Calculated properties

rhombohedral Ba2H3In3Sn3Sr (R3) / DFT (r2SCAN) / computed band gap 0.7 eV
orthorhombic Fe3Mn2NiPt2 (Pmm2), at 6 GPa / hybrid DFT (HSE06) (remark: not the ground state; doubtful: it relaxed to a cell whose proportions differ from the given one's by over 8%) / computed band gap 0.0 eV
tetragonal Cd2InLaSi (I4mm), on the lattice of Mg2LaInSi / M06-SX / computed band gap 0.0 eV
Re3VS4Te4 (R3m) / MS0 / computed band gap 0.0 eV
tetragonal Cl2CrF2K (P4/mmm) / hybrid DFT (HSE06) (remark: not the ground state) / computed band gap 3.5 eV
monoclinic AuBa2CdZn4 (Pm), on the lattice of Ca2CdAuZn4 / DFT (PBEsol) (remark: doubtful: it relaxed to a cell whose proportions differ from the given one's by over 8%) / computed band gap 0.0 eV
rhombohedral Fe4Ga3Zn (R-3m), -2.4% uniaxial strain along [1-100] / hybrid DFT (HSE06) / computed band gap 0.0 eV
S (C2/c), at 1.5 GPa / LC-ωPBE / computed band gap 7.5 eV; vs experiment: S (Fddd) at ambient pressure: band gap 2.65 eV (direct)
monoclinic SSeW (Pm), +1.5% uniaxial strain along [001] / DFT (LDA) / computed band gap 1.0 eV; vs experiment: SSeW (P3m1): optical gap 1.9 eV (film, 1 layer, 0 K, photoluminescence)
tetragonal Ag4Ca5Pd (P4/mmm), +1% uniaxial strain along [100], other dimensions held / DFT (LDA) / computed band gap 0.0 eV
rhombohedral ordered Ga0.2Al0.8P0.8As0.2 (R3m), on the lattice of GaAl4P4Sb / DFT (r2SCAN) / computed band gap 1.8 eV
tetragonal Li2MgS4Si (I-42m) / B3LYP / computed band gap 4.9 eV
rhombohedral ordered Mg0.2Hg0.4Cd0.4Te (R3m) / hybrid DFT (HSE06) / computed band gap 0.9 eV
In3GaAs3P (P4/mmm), +2.4% biaxial strain in the (001) plane / DFT (r2SCAN) / computed band gap 0.0 eV
triclinic AsCdGeP (P1) / DFT (PBEsol) / computed band gap 0.2 eV
Pd2Co3Pt2Ni (I-4m2) / HSE12 / computed band gap 0.0 eV
perovskite potassium trifluoronickelate, +1.5% biaxial strain in the (001) plane, other dimensions held / DFT (PBEsol) / computed band gap 1.2 eV; vs experiment: unstrained KNiF3 (cubic perovskite, Pm-3m): band gap 6.2 eV (approximate value)
PdPt2Si4 (R-3m), on the lattice of PdNi2Si4 / DFT (r2SCAN) / computed band gap 0.0 eV
L12 FeNi3 / hybrid DFT (HSE06) / computed band gap 0.0 eV
monoclinic CdCu2GeSe2Te2 (C2), -2.4% biaxial strain in the (010) plane / GAM / computed band gap 0.0 eV
monoclinic P2S8Te (C2/m) / revPBE0+SOC / computed band gap 2.3 eV
CuAlF6 (P-3) / hybrid DFT (HSE06) (remark: doubtful) / computed band gap 3.5 eV
monoclinic AgAsSb2Si2 (Cc) / HSE12s / computed band gap 0.0 eV
KU2Te6 (Immm), +0.75% uniaxial strain along [001] / DFT (r2SCAN) / computed band gap 0.0 eV
monoclinic BaMg2O7Si2 (C2/c), +1.5% biaxial strain in the (001) plane / WC / computed band gap 4.5 eV
rhombohedral Hg7S2Te5 (R3m), at 0.5 GPa / hybrid DFT (HSE06) / computed band gap 0.0 eV
cubic titanium disulphide, -0.8% uniaxial strain along [001] / DFT (PBEsol) / computed band gap 0.0 eV; vs experiment: unstrained TiS2 (P-3m1): band gap 0.2 eV (approximate, degenerate semiconductor)
trigonal CoCuNi (P3m1), at 12 GPa / optB88-vdW / computed band gap 0.0 eV
tetragonal MnP2PtY (I-4m2) / DFT (PBEsol) / computed band gap 0.0 eV
trigonal ordered Hf1.5Zr0.5CTe (P3m1) / hybrid DFT (HSE06) / computed band gap 0.0 eV
trigonal ordered Si1.5Sn0.5C (P3m1) / hybrid DFT (HSE06) / computed band gap 0.0 eV
monoclinic S8Si3Zr (C2/m) / HISS / computed band gap 1.5 eV